At the rVV10 level, Cd substituting for Mg in MgRuSn4 in I4/mcm (1 in 4) (remark: doubtful: it includes the strain energy of another functional's geometry) shows an energy of substitution of 0.68 eV.
According to PBEsol, NbSiC$_2$(10$\bar{1}$0) in P6$_3$mc (t$_{film}$ = 13.9 Å) has an average DOS within approximately ±0.2 eV of the Fermi level of 0.278 states/eV per atom.
At the PBE level, Pt$_{Ru}$ in NiRuSi$_4$ in P4/mmm (1 in every 4 substituted) shows a length of lattice vector a of 3.916 Å, a lattice parameter c of 5.631 Å, an average distance from the dopant site to its 8 nearest neighbors of 2.504 Å and a ΔV$_{atom}$/V$_{atom}$ of 1.007 %.
At the LDA level, ZrGeSb(101) in P4/nmm (t$_{film}$ = 13.8 Å) shows a specific surface energy of 1.43 J/m2.
At the optB86b-vdW level, an ultrathin sheet of brucite (MgH$_2$O$_2$) (1-layer-thick film) shows a m$_h$* (harmonic average over directions) of 1.121 m₀.
At the LDA level, B20 manganese silicide(001) (t$_{film}$ = 6.7 Å) shows an average DOS within approximately ±0.2 eV of the Fermi level of 0.745 states/eV per atom, a near-E$_F$ spin polarization of -25.12 % and a maximum local spin moment of 2.503 μB.
According to LDA, an ultrathin sheet of niobium(IV) sulfide (NbS$_2$) in R$\bar{3}$m (3 ML) has an electron work function of 5.59 eV.
At the r2SCAN level, neutral V$_{Si}$ (site 3 of 3) in ordered Ni$_2$Ge$_{0.25}$Si$_{0.75}$ in Pm (vs. pure elements, 24 atoms/cell) (remark: doubtful: it includes the strain energy of another functional's geometry) shows a formation energy of 2.17 eV.
At the SevenNet-0 (machine-learned potential) level, ordered Mg$_{0.5}$Cd$_{0.5}$S$_{0.5}$Te$_{0.5}$(11$\bar{2}$0) in P3m1 (t$_{film}$ = 6.5 Å) shows a specific surface energy of 0.26 J/m2.
According to revPBE, SnInPd(11$\bar{2}$0) in P3m1 (t$_{film}$ = 3.4 Å) (remark: doubtful: it includes the strain energy of another functional's geometry) has a specific surface energy of 0.57 J/m2.
At the PET-OMat-S (machine-learned potential) level, Zr$_2$HfCN$_2$ in P$\bar{3}$m1 shows a bulk modulus K of 229 GPa.
At the r2SCAN level, MgZn4S5 in R3m shows a length of lattice vector a of 3.846 Å, a lattice parameter c of 47.24 Å, a volumetric mass density of 3.673 g/cm3, a mean NN distance of 2.342 Å and a shortest interatomic distance of 2.333 Å.
According to PBEsol, C$_{N}$ (next to 4 Al and 2 Ga) in ordered Sc$_{0.125}$Ga$_{0.125}$Al$_{0.75}$N in C2/m (C doping level: 4.17%) has a length of lattice vector a of 9.246 Å, a lattice parameter b of 4.177 Å, a lattice parameter c of 8.253 Å, an average distance from the dopant site to its 6 nearest neighbors of 2.061 Å and a ΔV$_{atom}$/V$_{atom}$ of 0.594 %.
According to PBE+D3(BJ), an ultrathin sheet of TaSTe in R3m (2 ML) has a cleavage energy of 0.65 J/m2.
At the PBEsol level, neutral V$_{O}$ (site 1 of 2) in ordered Ga$_{0.5}$Al$_{1.5}$O$_3$ in R3 (vs. pure elements, 40 atoms/cell) shows a formation energy of 6.68 eV.
At the PBE level, MoTi$_3$Si$_8$ in C2 shows an average DOS within approximately ±0.4 eV of the Fermi level of 0.424 states/eV per atom.
At the PBE+D3(BJ) level, MoTaS$_2$Se$_2$ in P3m1 shows a length of lattice vector a of 3.289 Å and a lattice parameter c of 12.30 Å.
At the r2SCAN level, ZnMgHg$_2$Cd$_2$Te$_6$ in C2 shows an average distance between Zn and its 4 nearest neighbours of 2.668 Å and an average distance between Mg and its 4 nearest neighbours of 2.804 Å.
According to PBEsol, InSc$_2$N$_3$(001) in Immm (t$_{film}$ = 4.8 Å) has a specific surface energy of 3.10 J/m2.
According to PBEsol, CsRbBi2F8 in P2/m has a formation energy from the elements of -2.56 eV per atom.
As measured, PtMo (Pmma) has a = 4.475, b = 2.729, c = 4.914 Å (on the paper's own axes). As measured, PtMo (phase not stated) has a density of 15.7 g/cm³ (approximate). At the LDA level, AuCd-type PtMo shows a length of lattice vector a of 4.437 Å, a lattice parameter b of 2.708 Å, a lattice parameter c of 4.895 Å, a volumetric mass density of 16.44 g/cm3, a mean NN distance of 2.708 Å and a shortest interatomic distance of 2.708 Å.
At the LDA level, ordered Cd$_{0.5}$Zn$_{2.5}$SO$_2$ in P3m1 shows a max. Γ phonon freq. (computed cell) of 548.1 cm^-1 and a formation energy referenced to the P3m1 phases of CdZn$_5$O$_6$ and CdZn$_5$S$_6$ of 112.7 meV/atom.
According to PBE, Al$_{In}$ in InAu$_2$Lu in Fm$\bar{3}$m (Al doping level: 12.5%) has an average DOS within approximately ±0.4 eV of the Fermi level of 0.368 states/eV per atom.
According to PBE, the (11-20) surface of Ge3Si in P3m1 (8.0 Å film, hydrogen-capped) has a γ (relative to bulk and molecular H$_2$) of 0.292 J/m2.